monoclinic ZrTi$_{2}$VO$_{8}$ in Cm, no. 8
functional: PET-OMat-S+D3(BJ) (machine-learned potential)
shear modulus (Hill average): 47.08 GPa
Young's modulus (Hill average): 128.7 GPa
Poisson's ratio (Hill average): 0.367
longitudinal speed of sound in a polycrystal: 7.496 km/s
transverse speed of sound in a polycrystal: 3.440 km/s
elastic Debye temperature: 494.3 K

wurtzite mercury(II) telluride
functional: DFT (PBEsol)
remark: doubtful
shear modulus (Hill average): 12.64 GPa
Young's modulus (Hill average): 34.50 GPa
elastic constant C11: 59.56 GPa
elastic constant C12: 37.63 GPa
elastic constant C13: 28.56 GPa
elastic constant C33: 74.52 GPa
observed: HgTe (F-43m): shear modulus 14.7 GPa, Young's modulus 39.4 GPa (290 K, Hill average from single-crystal stiffnesses)

InGa3Al2N6 in P3m1
functional: PET-OMAD-S (machine-learned potential)
shear modulus (Hill average): 91.77 GPa
Young's modulus (Hill average): 234.2 GPa
elastic constant C11: 305.2 GPa
elastic constant C12: 119.4 GPa
elastic constant C13: 91.95 GPa
elastic constant C33: 350.7 GPa

IrCu7 in P4/mmm
functional: SevenNet-l3i5 (machine-learned potential)
shear modulus (Hill average): 43.20 GPa
Young's modulus (Hill average): 119.1 GPa
elastic constant C11: 190.3 GPa
elastic constant C12: 153.8 GPa
elastic constant C13: 149.0 GPa
elastic constant C33: 187.2 GPa

cubic YTaReZn in F$\bar{4}$3m, no. 216
functional: MACE-MPA-0 (machine-learned potential)
shear modulus (Hill average): 41.95 GPa
Young's modulus (Hill average): 114.8 GPa
elastic constant C11: 192.0 GPa
elastic constant C12: 122.7 GPa
elastic constant C44: 47.65 GPa
Poisson's ratio (Hill average): 0.369

monoclinic Li$_{2}$InBiS$_{4}$ in C2/m, no. 12
functional: PET-MAD-S 1.6+D3(BJ) (machine-learned potential)
shear modulus (Hill average): 32.31 GPa
Young's modulus (Hill average): 79.75 GPa
Poisson's ratio (Hill average): 0.234
longitudinal speed of sound in a polycrystal: 4.345 km/s
transverse speed of sound in a polycrystal: 2.560 km/s
elastic Debye temperature: 313.2 K

c-boron monoarsenide
functional: DFT-LDA
shear modulus (Hill average): 135.5 GPa
Young's modulus (Hill average): 309.1 GPa
elastic constant C11: 289.0 GPa
elastic constant C12: 70.77 GPa
elastic constant C44: 156.5 GPa
observed: shear modulus 128 GPa (zinc blende, single crystal, from measured elastic constants), Young's modulus 388 GPa (cubic, single crystal), C11 285 GPa (zinc blende, single crystal, surface acoustic waves and picosecond ultrasonics), C12 79.5 GPa (cubic, single crystal, 298 K), C44 149 GPa (cubic, single crystal, 298 K)

rhombohedral FeCu in R$\bar{3}$m, no. 166
functional: PET-OMat-S (machine-learned potential)
shear modulus (Hill average): 42.07 GPa
Young's modulus (Hill average): 113.2 GPa
elastic constant C11: 185.5 GPa
elastic constant C12: 116.7 GPa
elastic constant C13: 56.03 GPa
elastic constant C33: 274.8 GPa

tetragonal CaPd$_{2}$PAs in P4mm, no. 99
functional: SevenNet-l3i5 (machine-learned potential)
shear modulus (Hill average): 21.71 GPa
Young's modulus (Hill average): 60.69 GPa
elastic constant C11: 143.1 GPa
elastic constant C12: 69.62 GPa
elastic constant C13: 79.88 GPa
elastic constant C33: 148.1 GPa

rhombohedral LiAu$_{3}$O$_{2}$ in R$\bar{3}$m, no. 166
functional: DFT (PBEsol)
shear modulus (Hill average): 9.37 GPa
Young's modulus (Hill average): 27.22 GPa
elastic constant C11: 113.2 GPa
elastic constant C12: 94.61 GPa
elastic constant C13: 83.25 GPa

trigonal TiSiC$_{2}$ in P3m1, no. 156
functional: PET-MAD-S 1.6 (machine-learned potential)
shear modulus (Hill average): 106.8 GPa
Young's modulus (Hill average): 268.6 GPa
elastic constant C11: 360.2 GPa
elastic constant C12: 104.7 GPa
elastic constant C13: 81.76 GPa
elastic constant C33: 399.2 GPa

Cd4Se3Te in Pmm2
functional: DFT (PBEsol)
shear modulus (Hill average): 14.74 GPa
Young's modulus (Hill average): 40.19 GPa
Poisson's ratio (Hill average): 0.363
longitudinal speed of sound in a polycrystal: 3.470 km/s
transverse speed of sound in a polycrystal: 1.608 km/s